DFT results

According to PBEsol, intermetallic NiCu4 (space group No. 87) (remark: without LO-TO splitting) has a highest-frequency Γ mode without LO–TO splitting of 250 cm-1.

According to PET-MAD-S 1.6+D3(BJ) (machine-learned potential), rubidium gold sulfide (RbAuS2) (space group No. 127) has a G_VRH of 16.79 GPa, a polycrystalline Young's modulus (Hill) of 42.74 GPa, a stiffness matrix element C11 of 46.18 GPa, a stiffness matrix element C12 of 13.86 GPa, a stiffness matrix element C13 of 15.32 GPa and a stiffness matrix element C33 of 128.0 GPa.

According to HSE06, rubidium potassium gold arsenide (RbKAuAs) (space group No. 11) has a ΔE_f of -0.54 eV/atom.

According to HSE06, Cs2PbClBr5 (space group No. 107) has an atomic volume of 38.6 Å^3/atom.

In experiments on Sc2RuIn (P4/mmm) at ambient pressure, the volume is 19.23 Å³/atom (293 K, diffraction). At the PET-OMAD-S (machine-learned potential) level, intermetallic Sc2RuIn (space group No. 123) (at 1.5 GPa) shows an atomic volume of 18.4 Å^3/atom.

According to optPBE-vdW, ZnAlAsO (space group No. 29) has a ΔE_f of -1.11 eV/atom.

At the MACE-MPA-0 (machine-learned potential) level, PtCoGeSi (space group Pmn21) shows an atomic volume of 14.3 Å^3/atom.

According to r²SCAN, scandium bismuth sulfide (Sc2BiS) (space group No. 12) has a N(E) within ~0.4 eV of E_F of 0.493 states/eV per atom.